Simulation summary

Compound & Space group & Case & expt. & Theory & Remark & Result \\
\hline
Sr2HfZrO6 & P4/mbm & +1.2% biaxial strain in the (001) plane & - & PBE & - & cell volume per atom 14.3 Å³ per atom \\
GaCu2 & I4/mmm & - & - & r2SCAN & - & crystal density 8.680 g/cm³; average nearest-neighbor distance 2.536 Å; a-axis lattice constant 3.050 Å; ⟨d⟩ from the Ga site to its 10 NNs 2.578 Å \\
InAl5N6 & P3m1 & -0.8% biaxial strain parallel to (0001) & - & LDA & - & a-axis lattice constant 3.126 Å; lattice parameter c 15.42 Å; crystal density 4.247 g/cm³; average nearest-neighbor distance 1.892 Å; d_min(Al–first shell) 1.861 Å; d_max from Al to its first coordination shell 1.899 Å \\
TaW2SnSe8 & Pmm2 & - & - & optB88-vdW & - & density of states N(E) averaged over approximately EF ± 0.4 eV 0.434 states/eV per atom \\
LiHgC12 & P6/mmm & in the unit cell of LiZnC12 & - & r2SCAN & - & density of states N(E) averaged over approximately EF ± 0.4 eV 0.125 states/eV per atom \\
ordered W0.75Mo0.25S2 & Pmm2 & - & - & CHGNet 0.3.0+D3(BJ) (machine-learned potential) & - & cell volume per atom 17.7 Å³ per atom \\
1T-HfS2 & P-3m1 & +1.5% shear strain between [1-100] and [0001] & unstrained HfS2 (CdI2 type, P-3m1): static permittivity 23.1 (in the basal plane, 298 K, from oscillator fit to reflectance, infrared reflectance) & PBE+D3(BJ) & - & static dielectric constant ε0 30.2 \\
Bi2Sb4Se6Te3 & - & two-dimensional crystal, in-plane εxx = εyy = -2.4% & - & HSE06@PBE & - & theoretical band-gap energy 1.45 eV \\
Ta2W3N5 & Cm & - & - & MACE-MPA-0 (machine-learned potential) & without LO-TO splitting & maximum zone-center phonon frequency (no LO-TO splitting) 495 1/cm \\
hafnium nitride & P6_3/mmc & - & HfN (cubic, Fm-3m): formation enthalpy -88.24 kcal/mol & LDA & doubtful: it includes the strain energy of another functional's geometry & formation energy per atom -2.03 eV per atom \\
indium & Fm-3m & - & In (I4/mmm): volume 26.02 Å³/atom (diffraction) & LDA & - & cell volume per atom 24.9 Å³ per atom \\
Al2AsSb & R3m & - & - & PBE & - & me* 0.08 m0 \\